PBE+U gives Ba2VTeO6 (R-3m, No. 166) a V/N of 15.0 Å³/atom.
As measured, PdCu (Pm-3m) has a volume of 13.34 Å³/atom (diffraction). LDA predicts that B2 PdCu (Pm-3m, No. 221) has a V/N of 12.6 Å³/atom.
Measurements on CsSnI3 (Pnma) find a volume of 43.59 Å³/atom (300 K, diffraction). r2SCAN gives cubic CsSnI3 (Pm-3m) a V/N of 47.9 Å³/atom.
Experimentally, unstrained Co3O4 (Fd-3m) has a volume of 9.43 Å³/atom (301 K, diffraction). PBEsol gives cubic cobalt(II,III) oxide (ε_biax = +1.6% in the (111) plane) a V/N of 9.2 Å³/atom.